Q: What does PET-OMat-S (machine-learned potential) give for Al$_2$Fe$_3$Ti (P4/mmm)?
A: The atomic volume is 12 Å³ per atom.

Task: estimate the r2SCAN-L result for Pt$_3$YbB$_2$ (P6/mmm).
Answer: atomic volume 14 Å³ per atom

Q: What does Stillinger-Weber (force field) give for HgZnCd$_4$Se$_5$Te (Cm) (uniaxial [001] strain of +1.5%)?
A: The atomic volume is 28 Å³ per atom.

Task: estimate the MACE-MPA-0 (machine-learned potential) result for BiY$_2$O$_2$ (I4/mmm) (uniaxial [100] strain of +3.6%).
Answer: atomic volume 21 Å³ per atom

Q: What does EAM (force field) give for C14 Co$_2$Ta (uniaxial [11$\bar{2}$0] strain of +4.5%)?
A: The atomic volume is 13 Å³ per atom.
When unstrained Co2Ta (Fd-3m) is measured, the volume is 12.59 Å³/atom (diffraction).

Q: What does PBEsol give for lithium trisilicate (Li$_2$Si$_3$O$_7$) (Pbcm)?
A: The atomic volume is 12 Å³ per atom.
When it is measured, the volume is 11.95 Å³/atom (298 K, diffraction).

Task: estimate the r²SCAN result for Al$_6$VTa (Amm2).
Answer: atomic volume 15 Å³ per atom

Task: estimate the PET-OMat-S (machine-learned potential) result for Ru$_2$Fe (P2$_1$/m).
Answer: atomic volume 13 Å³ per atom

Task: estimate the r²SCAN result for zinc(II) sulfide (ZnS) (I4/m).
Answer: atomic volume 23 Å³ per atom
When ZnS (P63mc) is measured, the volume is 19.81 Å³/atom (diffraction).

Q: What does r²SCAN give for Ta$_2$BaS$_6$ (C2/m) (ε$_{biax}$ = +2% in the (100) plane)?
A: The atomic volume is 28 Å³ per atom.

Q: What does r2SCAN+SOC give for ZnSnPbTe$_3$ (I4mm)?
A: The atomic volume is 31 Å³ per atom.

Q: What does HSE06 give for manganese selenogallate (MnGa$_2$Se$_4$) (I$\bar{4}$) (uniaxial [001] strain of +1%)?
A: The atomic volume is 26 Å³ per atom.
In the lab, unstrained MnGa2Se4 (I-4) shows a volume of 24.76 Å³/atom (diffraction).